First-principles data

LDA (VWN) run on spinel cadmium chromium selenide (space group Fd-3m) finished: total magnetic moment per atom = 0.9 μB per atom; vs measured: saturation moment per atom 0.803 μB (spinel)
AM05 run on PdCrSb2, (10-10) film, about 7 Å thick finished: total magnetic moment per atom = 0.8 μB per atom
PBE+D3(BJ) run on NiGa2S4 (space group P-3m1), sheet, 2 layers (remark: not the ground state) finished: total magnetic moment per atom = 0.3 μB per atom
DFT-PBEsol run on CoNiAl (space group P3m1) finished: total magnetic moment per atom = 0.4 μB per atom
DFT-PBEsol run on RuCoAl2 (space group P4/mmm), (110) surface, 4.1 Å film finished: total magnetic moment per atom = 0.3 μB per atom
DFT-r2SCAN run on chromium(III) fluoride(10-10) (space group R-3c), 7.1 Å thick finished: total magnetic moment per atom = 0.8 μB per atom
DFT (LDA) run on HfTiCrN3(1 1 0) (space group I4mm), 8.6 Å thick finished: total magnetic moment per atom = 0.4 μB per atom
revPBE run on CuFeOSe (space group P3m1), (11-20) surface, 5.2 Å film (remark: not the ground state) finished: total magnetic moment per atom = 0.9 μB per atom
DFT-PBEsol run on PdMnGe (space group P-62m) finished: total magnetic moment per atom = 1.1 μB per atom; vs measured: net moment 1.17 μB/atom (at 6 K)
DFT-r2SCAN run on Ni, (0001) film, about 12 Å thick finished: total magnetic moment per atom = 0.7 μB per atom
HSEsol run on PtCrTe2(11-20) (space group P-3m1), 8.4 Å thick finished: total magnetic moment per atom = 1.0 μB per atom
DFT (LDA) run on Co3Ir2(0 0 1) (space group Immm), 6.5 Å thick finished: total magnetic moment per atom = 1.1 μB per atom
DFT-PBE run on CdZnNi4O8 (space group I-4) finished: total magnetic moment per atom = 0.3 μB per atom
DFT-r2SCAN run on VLi6Br7Cl (space group I4mm) finished: total magnetic moment per atom = 0.2 μB per atom
PBE+D3(BJ) run on SbVSe4 (space group P2/m), two-dimensional structure, 2 monolayers finished: total magnetic moment per atom = 0.1 μB per atom
DFT-r2SCAN run on RuAlBi2O6 (space group R-3) finished: total magnetic moment per atom = 0.1 μB per atom
LAK run on bcc iron (space group Im-3m) finished: total magnetic moment per atom = 2.6 μB per atom; vs measured: saturation moment per atom 2.22 μB (from saturation magnetisation)
PW91+U run on CdMnZnTe3 (space group Imm2), (010) surface, 4.4 Å film finished: total magnetic moment per atom = 0.8 μB per atom
PW91 run on Ni2CoMn (space group Pmmm) finished: total magnetic moment per atom = 1.6 μB per atom
DFT-PBE run on Co2Ru(0001) (space group P-3m1), 6.1 Å thick (remark: not the ground state) finished: total magnetic moment per atom = 0.9 μB per atom
rVV10 run on MnZnCl4 (space group C2/m) finished: total magnetic moment per atom = 0.8 μB per atom
rev-vdW-DF2 run on 1T-chromium ditelluride, two-dimensional structure, 4 monolayers finished: total magnetic moment per atom = 0.8 μB per atom
DFT-PBEsol run on manganese selenide, slab model of the (001) surface, approx. thickness 8 Å, Fe instead of the outermost Mn finished: total magnetic moment per atom = 1.8 μB per atom
DFT-PBE run on AlCo3Fe2 (space group P4/mmm) finished: total magnetic moment per atom = 1.6 μB per atom